Simulation summary

With DFT (r2SCAN), we obtain for the (130) surface of Mn3B (Cmcm) an electron work function of 4.64 eV.
With DFT (PBEsol), we obtain for ScTi2Al3 (Cmmm, orthorhombic) a total magnetic moment per atom of 0.00 μB per atom.
Calculations on TiGe23N32(11-20) (R-3m, rhombohedral) with DFT (r2SCAN) yield a specific surface energy of 2.21 J/m².
With a search for surface states (r²SCAN), we obtain for AgGaSi3H2Br3 (P-1, triclinic) a theoretical combined extension of occupied and unoccupied surface states into the gap of 0.00 eV, a theoretical extent of occupied surface states into the band gap of 0.00 eV and a theoretical intrusion of empty surface bands into the bulk gap of 0.00 eV.
Calculations on Zr4PbB2N2 (P-6m2, hexagonal) with DFT (PBEsol) yield a K0 of 185 GPa.
Calculations on BiGeBO5 (P31, trigonal) with a fit to the RPA's screening (on r²SCAN's bands) yield a screening wave vector of 1.37 Å⁻¹.
With HSE06+D3, we obtain for HgZnAsI (Pmma, orthorhombic) a mean atomic volume of 29.1 Å^3/atom.
Calculations on NiAlO(AsO4) (P-1) with r²SCAN+U yield a K0 of 134 GPa.
With DFT (r2SCAN), we obtain for Ni2ZnGe (Fm-3m) a modulus of rigidity of 43 GPa and an E of 119 GPa.
Calculations on LiCu3SiTe4 (P-43m, cubic) with DFT (PBEsol) yield a total magnetic moment per atom of 0.00 μB per atom.
With r²SCAN+U+rVV10, we obtain for CsMoReO7 (Cc, monoclinic) a density of 5.52 g cm⁻³ and a formation energy with respect to competing phases of 45 meV atom⁻¹.
With a hybrid's calculation of manganese's light (HSE06 ΔSCF on r²SCAN+U's structure, scaled to measurement), we obtain for Ca2ZnHfO5 (Pnma, orthorhombic) (ion: Mn2+) a Mn²⁺ emission energy of 2.16 eV.
With DFT (r2SCAN), we obtain for HfZr2P (P42/n, tetragonal) a density of 8.37 g cm⁻³, a formation energy with respect to competing phases of 20 meV atom⁻¹, a crystal binding energy relative to isolated atoms of 6.18 eV atom⁻¹ and a total DOS at the Fermi energy of 0.65 per eV per atom.
Calculations on Li2Mg2W2O9 (P3c1) with hybrid DFT (HSE06) yield a theoretical minimum direct energy gap of 5.08 eV.
Calculations on Zr2SiAsSeS (P-4m2, tetragonal) with DFT (LDA) yield a density of 6.31 g cm⁻³, a formation energy with respect to competing phases of 46 meV atom⁻¹ and a total DOS at the Fermi energy of 0.25 per eV per atom.
With hybrid DFT (HSE06), we obtain for InAlS2 (I4/mcm, tetragonal) a mean atomic volume of 23.5 Å^3/atom.
With DFT (r2SCAN), we obtain for lead uranate(100) (Pbcm, orthorhombic) a valence band maximum below the vacuum level of 5.30 eV.
Calculations on SnNb3O6 (P63/mcm) with DFT (r2SCAN) yield a formation enthalpy of -2.32 eV atom⁻¹.
With DFT (r2SCAN), we obtain for Ba4Sr2Hf4Nb4O19 (I4/mmm, tetragonal) a total magnetic moment per atom of 0.00 μB per atom.
Calculations on CdBe3Se4(40-3) (P21, monoclinic) with r²SCAN+rVV10 yield a specific surface energy of 0.55 J/m².
With an estimate of Ce³⁺'s light (r²SCAN+U ΔSCF and a learned potential's force constants, scaled to measurement), we obtain for LaLu(BO3)2 (R-3, rhombohedral) an estimated Ce³⁺ 5d–4f photoluminescence (PL) energy of 3.59 eV.
With DFT (r2SCAN), we obtain for CaGdSc4O8 (Pmn21, orthorhombic) a maximum magnetic moment on an individual atom of 6.89 μB, a saturation magnetization of 0.00 T, an absolute DOS spin polarization at EF of 0.00 % and an energy of the lowest non-ferromagnetic order relative to the ferromagnetic state of -7 meV per magnetic atom.
With DFT (r2SCAN), we obtain for Fe4Co(107) (I4/mmm, tetragonal) a specific surface energy of 2.72 J/m².
Calculations on Ru3Si (P4/mmm, tetragonal) with DFT (r2SCAN) yield a degree of current spin polarization (negative when minority-spin dominated) of 0.00 %, an ωp,min over all directions of 4.93 eV, a largest plasma energy ħω_p along any direction of 6.28 eV, a resistivity–MFP product of 8.4 10⁻¹⁶ Ω m², a resistivity times electron mean free path along the axis where the product is smallest of 7.4 10⁻¹⁶ Ω m² and a product of bulk resistivity and mean free path along the least favourable axis of 11.4 10⁻¹⁶ Ω m².